Calculated properties

We ran GGA-PBEsol on monoclinic Pd4Cu3Sn2 in C2/m, #12 (+2% biaxial strain in the (100) plane) and found that its calculated band gap is 0.00 eV. When rhombohedral MgCd4S3Te2 in R3m, #160 (on the lattice of MgZn4S3Te2) is calculated with HSE06, the calculated band gap is 1.21 eV. We ran PBEsol+DMFT on tetragonal Ti4CoAg in P4/mmm, #123 and found that its calculated band gap is 0.00 eV. We ran GGA-PBEsol on tetragonal Mg2Ti2Ir2InAl in P-4m2, #115 and found that its calculated band gap is 0.78 eV. When rhombohedral Al7Sb5As2 in R3m, #160 (+2% biaxial strain in the (0001) plane, other dimensions held) is calculated with r²SCAN, the calculated band gap is 0.73 eV. We ran r²SCAN on tetragonal YPb2TaO6 in I4/m, #87 (at 6 GPa) and found that its calculated band gap is 2.40 eV. We ran HSE06 on AgMnTiSe4 in Imma and found that its calculated band gap is 0.00 eV. When monoclinic CsVAs2O7 in C2, #5 (+1.5% biaxial strain in the (010) plane) is calculated with HSE06, the calculated band gap is 3.31 eV. When Mg2Hg3ZnS6 in P3m1 (at 1 GPa) is calculated with mBJ, the calculated band gap is 1.59 eV. We ran optB88-vdW on rhombohedral LaLuCu2O6 in R32, #155 (at 12 GPa) and found that its calculated band gap is 0.00 eV. We ran optB86b-vdW on monoclinic C18H16O4S2 in P21/c, #14 and found that its calculated band gap is 2.69 eV. When beta-GaS in P63/mmc (+4.5% shear strain between [11-20] and [1-100]) is calculated with HSE06+D3, the calculated band gap is 2.35 eV. Measurements on unstrained GaS (P63/mmc) find a band gap of 2.5 eV. We ran RS-DDH on cubic Ca3GeO5 in P-43m, #215 (on the lattice of Sr3GeO5) and found that its calculated band gap is 4.58 eV. When tetragonal Nb7Ge in I4/mmm, #139 (+3% uniaxial strain along [110], other dimensions held) is calculated with r²SCAN, the calculated band gap is 0.00 eV. When Li3NbO4 in I-43m is calculated with GW (G0W0 from r2SCAN), the calculated band gap is 6.28 eV. We ran HSE06 on Ag4C4N4Te3S in Pm (+4.5% biaxial strain in the (001) plane, other dimensions held) and found that its calculated band gap is 2.66 eV. When rhombohedral Cu2Cr3SbS8 in R-3m, #166 is calculated with HSE06, the calculated band gap is 0.00 eV. When trigonal Ni2Cu7Sn3 in P3m1, #156 is calculated with GGA-PBEsol, the calculated band gap is 0.00 eV. We ran GGA-PBEsol on cubic Zr3NbN in Pm-3m, #221 and found that its calculated band gap is 0.00 eV. When orthorhombic SrCuO2 in Cmcm, #63 (at 10 GPa) is calculated with PBEsol+DMFT, the calculated band gap is 1.41 eV. Experiment gives SrCuO2 (Cmcm) an optical gap of 1.42 eV (roughly, for light polarised along the Cu–O chains, at 300 K, by optical absorption and photoreflectance, on a single crystal). We ran HSE06 on orthorhombic NaBa2Sr2B3N6 in Fmmm, #69 (on the lattice of NaSr2Pb2B3N6) and found that its calculated band gap is 3.25 eV. We ran SOGGA on Pd3Co4Ni in Pm and found that its calculated band gap is 0.00 eV. We ran r2SCANh on orthorhombic Cd3ZnS3Se in Amm2, #38 and found that its calculated band gap is 1.91 eV. When orthorhombic SnZn4S3Se2 in Imm2, #44 is calculated with r2SCAN+SOC, the calculated band gap is 0.86 eV. We ran SG4 on tetragonal AgNaAl2Te4 in I-4, #82 (on the lattice of AgCuAl2Te4) and found that its calculated band gap is 2.04 eV. When monoclinic cesium diuranate in C2/m, #12 (+1.5% biaxial strain in the (001) plane) is calculated with HSE06, the calculated band gap is 3.54 eV. When Zr5Se8Te2 in P3m1 (-2% biaxial strain in the (0001) plane) is calculated with HSE06, the calculated band gap is 0.00 eV. We ran optB86b-vdW on CoPtNi2Si4 in Amm2 (Amm2 order with 50% unlike pairs) and found that its calculated band gap is 0.00 eV. When rhombohedral TaW2N3 in R32, #155 is calculated with optB88-vdW, the calculated band gap is 0.00 eV. When rhombohedral Ba2LaRuO6 in R-3, #148 is calculated with PBEsol+DMFT, the calculated band gap is 1.20 eV. When tetragonal Mo2Co in I4/mcm, #140 (-2.25% uniaxial strain along [110]) is calculated with GGA-PBEsol, the calculated band gap is 0.00 eV. When monoclinic BaSeP2O8 in C2/m, #12 (-1.5% biaxial strain in the (001) plane) is calculated with BLYP+D3, the calculated band gap is 2.98 eV.